Simulation summary

According to hybrid DFT (HSE06), InAl₅As₄P₂ in P3m1, no. 156 (at 6 GPa) has a lattice constant a of 3.916 Å, a lattice constant c of 19.33 Å, a density of 3.954 g/cm³, a mean distance to the nearest neighbour of 2.380 Å, a shortest distance from As to its first shell of neighbours of 2.398 Å and a longest distance from As to its first shell of neighbours of 2.570 Å.
At the DFT (PBEsol) level, Ag₂HgPbS₂Te₂ in C2, no. 5 (-1% uniaxial strain along [010]) shows a volume of 28.7 Å³ per atom.
At the SCAN+rVV10 level, LaYO3 in R-3 (at 3 GPa) shows a calculated band gap of 4.46 eV.
At the DFT-LDA level, InAlTe₂ in R3̄m, no. 166 (remark: doubtful: it includes the strain energy of another functional's geometry) shows a formation energy of -0.27 eV per atom.
At the HSE03 level, Cd2InVAs4 in I-4 (+1.5% biaxial strain in the (001) plane, other dimensions held) shows an energy relative to the unstrained cell of 4.663 meV/atom and a mean in-plane stress, positive in tension of 1.821 GPa.
According to MS-PBEl, Li₃BrI₂ in Imm2, no. 44 has a mean electron effective mass of 0.40 electron masses.
According to DFT (r2SCAN), ZrV₂N in Cmmm, no. 65 (at 5 GPa) has a calculated band gap of 0.00 eV.
According to PBEsol+SOC, Mo in Fm-3m has a density of states within about 0.2 eV of the Fermi level of 1.248 states/eV per atom.
At the BEEF-vdW level, VFe2Pd6 in Fmmm (remark: doubtful) shows a density of states within about 0.2 eV of the Fermi level of 0.801 states/eV per atom, a spin polarisation near the Fermi level of -51.04 % and a largest spin moment on one atom of 2.892 μB.
At the DFT (PBEsol) level, CSi₇ in P4̄m2, no. 115 shows a density of states within about 0.2 eV of the Fermi level of 0.060 states/eV per atom.
According to DFT (PBEsol), Mg2Zn2Se3Te in C2 has a mean electron effective mass of 0.14 electron masses.
At the rMS-RPBEl level, TiNb₃C₃ in R3m, no. 160 shows a calculated band gap of 0.00 eV.
At the WC level, K6Na6BiSb3 in Cm (remark: doubtful: it includes the strain energy of another functional's geometry) shows a formation energy of -0.48 eV per atom.
At the MACE-MPA-0 (machine-learned potential) level, SrPbTeO₆ in P312, no. 149 (on the lattice of SrSnTeO6) shows an elastic constant C44 of 34.59 GPa, a Poisson's ratio (Hill average) of 0.334, a longitudinal speed of sound in a polycrystal of 4.873 km/s, a transverse speed of sound in a polycrystal of 2.435 km/s and an elastic Debye temperature of 327.8 K.
At the DD-RSH-CAM level, ZnAl2Se4 in R-3m shows a calculated band gap of 2.30 eV. When ZnAl2Se4 (I-4) is measured, the band gap is 3.5 eV (single crystal, 298 K).
At the SOGGA level, IrCo4 in C2/m (-2.4% uniaxial strain along [100]) shows a calculated band gap of 0.00 eV.
At the PET-MAD-S 1.6 (machine-learned potential) level, Rb2AgLaCl6 in Fm-3m (-0.75% biaxial strain in the (110) plane) shows an energy relative to the unstrained cell of 0.301 meV/atom and a mean in-plane stress, positive in tension of -0.214 GPa.
According to DFT (r2SCAN), Cu₂SiSe₃ in Cc, no. 9 (+1.5% biaxial strain in the (100) plane) has a longest distance from Se to its first shell of neighbours of 2.468 Å and a strain normal to the (100) plane of -0.951 %.
At the SevenNet-l3i5 (machine-learned potential) level, MgSc₂SnO₆ in R3, no. 146 shows an elastic constant C44 of 74.39 GPa, a Poisson's ratio (Hill average) of 0.296, a longitudinal speed of sound in a polycrystal of 7.414 km/s, a transverse speed of sound in a polycrystal of 3.993 km/s and an elastic Debye temperature of 582.2 K.
At the HSE06+D3(BJ) level, C₁₀H₁₄O₄Pt in P1̄, no. 2 (at 2 GPa) shows a calculated smallest direct gap of 3.618 eV.
At the N12 level, L12 NbCo₃ in Pm3̄m, no. 221 (+1.6% uniaxial strain along [001], other dimensions held) shows a density of states within about 0.2 eV of the Fermi level of 1.032 states/eV per atom, a mean Fermi velocity of 2.521 10⁵ m/s, an energy relative to the unstrained cell of 2.747 meV/atom and a uniaxial stress, positive in tension of 5.843 GPa.
At the DFT (r2SCAN) level, t-hafnium oxide (+3% shear strain between [001] and [110]) shows a calculated smallest direct gap of 5.392 eV. Measurements on unstrained HfO2 (monoclinic, P21/c) find a smallest direct gap of 5.61 eV (powder, 300 K, diffuse reflectance).
At the r2SCAN-L level, CoPt₄ in I4/mmm, no. 139 (spins alternating (101) planes) shows a density of states within about 0.4 eV of the Fermi level of 1.296 states/eV per atom and a largest spin moment on one atom of 1.889 μB.
According to OFR2, antiperovskite Ca₃SnO in Pm3̄m, no. 221 (+1.5% biaxial strain in the (110) plane, other dimensions held) (remark: doubtful: the gap is so narrow that the bands may be crossed or inverted) has a calculated band gap of 0.10 eV.
According to hybrid DFT (HSE06), Zr₃Ga₃Al₂ in Pmmm, no. 47 (+0.75% biaxial strain in the (100) plane) has a volume of 18.3 Å³ per atom.
At the BEEF-vdW level, Fe2S3N in C2/m (C2/m order with 0% unlike pairs) shows a net magnetic moment of 0.17 μB per atom.
At the hybrid DFT (HSE06) level, Nb4Ru5Pt in C2/m shows a density of states within about 0.2 eV of the Fermi level of 0.401 states/eV per atom.
According to r2SCAN+D3(BJ), Kr in P63/mmc has a lowest optical phonon at the zone centre (negative if imaginary) of 23.84 cm⁻¹.
According to DFT (r2SCAN), Hf₂VS₅Te in P3m1, no. 156 (remark: doubtful: it includes the strain energy of another functional's geometry) has a formation energy of -1.35 eV per atom.
At the hybrid DFT (HSE06) level, Ga₃Al₂P₂Sb₃ in I4̄m2, no. 119 shows a calculated band gap of 0.91 eV.
According to DFT (r2SCAN), GeSi3C3Sn in P3m1 (-1% uniaxial strain along [0001]) has a mean transverse strain of 0.175 %.
At the DFT-LDA level, MnFe₂PtPd₂ in C2/m, no. 12 (on the lattice of MnFe2PtNi2) shows a net magnetic moment of 1.37 μB per atom.